## InP (P6_3/mmc, #194)
SevenNet-l3i5 (machine-learned potential) results
elastic Debye temperature θD: 189.7 K
expt.: InP (F-43m): Debye temperature 322 K (referred to 0 K)

## Ni3Cu3Sn2 (Pm, #6), -3% biaxial strain parallel to (001)
optB88-vdW results
DOS near EF (about ±0.2 eV): 0.484 states/eV per atom

## HfNb2CN2 (P3m1, #156), +3% biaxial strain parallel to (0001)
DFT-LDA results
mean atomic volume: 11.2 A^3/atom

## Na6AsBi (P-6m2, #187)
PBE+D3(BJ) results
lowest zone-center optical phonon frequency (negative if imaginary): 50.37 cm^-1

## CoNi2Cu3Sn2 (Pm, #6), -3% uniaxial strain parallel to [100]
DFT (PBEsol) results
largest Co–ligand distance in the first coordination shell: 2.735 Å
mean transverse normal strain: 1.121 %

## HfZr2NbO8 (Pmm2, #25), +2% biaxial strain parallel to (001)
DFT (PBE) results
remark: doubtful
DOS near EF (about ±0.4 eV): 0.251 states/eV per atom

## NiCu2 (Fm-3m)
DFT (PBE) results
lowest zone-center optical phonon frequency (negative if imaginary): 175.8 cm^-1

## Al3As2Sb (Cm, #8), +1% biaxial strain parallel to (001)
DFT (PBEsol) results
remark: doubtful
direction-averaged hole mass mh (harmonic mean): 0.221 m_0

## Ag2TiWO6 (R3, #146), 6 GPa
SevenNet-0+D3(BJ) (machine-learned potential) results
mean atomic volume: 12.4 A^3/atom

## YGa2AlN4 (Pm, #6)
DFT (PBE) results
CBM effective mass: 0.21 m_0

## rhombohedral YOF (R-3m), started as R-3m
WC results
remark: doubtful: it includes the strain energy of another functional's geometry
formation energy per atom: -3.96 eV atom⁻¹
expt.: formation enthalpy -1235 kJ/mol (powder, 298 K, oxide melt drop solution calorimetry)

## In4B4As3P5 (Pmm2, #25)
DFT (PBEsol) results
DOS near EF (about ±0.4 eV): 0.109 states/eV per atom

## HgCd2S3 (P6_3mc, #186)
PBE+D3 results
formation energy per atom: -0.71 eV atom⁻¹

## CoZnO2 (P3m1, #156), -0.75% biaxial strain parallel to (0001)
DFT (PBE) results
remark: not the ground state
mean atomic volume: 12.0 A^3/atom

## TaWTi2N4 (P3m1), +2.4% uniaxial strain along [0001]
CHGNet 0.3.0 (machine-learned potential) results
mean atomic volume: 10.3 A^3/atom

## Ge3Si3N8 (Pm, #6), +0.5% uniaxial strain parallel to [001]
DFT (PBEsol) results
CBM effective mass: 0.37 m_0

## GeSnI4, ultrathin sheet
HSE06 hybrid DFT results
calculated lowest direct band-gap energy E_dir: 3.033 eV

## GeS, ultrathin sheet, in-plane strain: +1%, biaxial
HSEsol results
electron affinity (EA): 3.18 eV

## Pb2ScTaS6 (C2/m, #12), -0.5% uniaxial strain parallel to [100]
DFT (PBE) results
unit-cell parameter a: 11.73 Å
lattice constant b: 6.929 Å
length of lattice vector c: 6.977 Å
density ρ: 5.980 g/cm³
⟨dNN⟩: 2.553 Å
smallest first-neighbour distance of sulfur: 2.426 Å

## CoCu (C2/m, #12), +1.6% uniaxial strain parallel to [100]
DFT (PBE) results
highest spin magnetic moment among all atomic sites: 1.604 μ_B
strain energy: 1.498 meV per atom
axial stress under uniaxial loading (tensile positive): 2.336 GPa

## HfZr4O10 (R-3m)
DFT (PBE) results
mean atomic volume: 11.1 A^3/atom

## Sr4AuInN2 (Amm2, #38)
LAK results
remark: doubtful: it includes the strain energy of another functional's geometry
formation energy per atom: -0.65 eV atom⁻¹

## PbSnO2 (P4/nmm, #129)
PET-OMAD-S+D3(BJ) (machine-learned potential) results
remark: without LO-TO splitting
highest Γ-point phonon frequency: 496 cm^-1

## AuAg2Sb (P3m1, #156)
DFT (PBE) results
formation energy per atom: 0.12 eV atom⁻¹